According to HSE06, Ba₂Fe₂O₅ (dibarium ferrite) in No. 74 has a calculated minimum direct band gap of 3.17 eV.

At the r²SCAN+rVV10 level, Rb₃NdAc₂Te₆ in No. 12 (remark: 4f levels left out) shows a calculated minimum direct band gap of 2.29 eV.

At the HSE06 level, AgSbSe₂ (silver antimony selenide) in No. 15 shows a calculated minimum direct band gap of 1.56 eV, a calculated electronic band gap Eg with SOC included of 1.29 eV and a calculated minimum direct band gap with spin-orbit coupling of 1.51 eV. In the lab, AgSbSe2 (Fm-3m) shows a band gap of 0.58 eV (298 K).

According to r²SCAN+U+rVV10, KMgVCl₆ in No. 15 has a calculated minimum direct band gap of 1.57 eV.

At the r²SCAN+rVV10 level, C₁₃H₁₃NO₂ in No. 2 shows a calculated minimum direct band gap of 2.98 eV.

At the r²SCAN+rVV10 level, K₂Ac₂PaTe₆ in No. 12 shows a calculated minimum direct band gap of 0.94 eV and a calculated electronic band gap Eg with SOC included of 0.74 eV.

At the HSE06 level, C₁₆H₃₂In₂N₄ in No. 2 shows a calculated minimum direct band gap of 5.14 eV and a calculated electronic band gap Eg with SOC included of 5.14 eV.

According to r²SCAN+U, K₃Co₂F₇ in No. 5 has a calculated minimum direct band gap of 3.91 eV.

According to HSE06, Li3Ni(AsO4)(CO3) in P21/m has a calculated minimum direct band gap of 5.55 eV.

According to r2SCAN, CsBa(BH4)3 in P21212 has a calculated minimum direct band gap of 6.52 eV.

According to HSE06, Zn₂InGaO₅ in No. 8 has a calculated minimum direct band gap of 2.40 eV and a calculated electronic band gap Eg with SOC included of 2.36 eV. Measurements on Zn2InGaO5 (P63/mmc) find a band gap of 3.16 eV (powder, diffuse reflectance) and a band gap of 3.23 eV (powder, optical gap).

At the HSE06 level, C₁₂H₈CuMo₃N₄O₁₁ in No. 2 shows a calculated minimum direct band gap of 3.75 eV.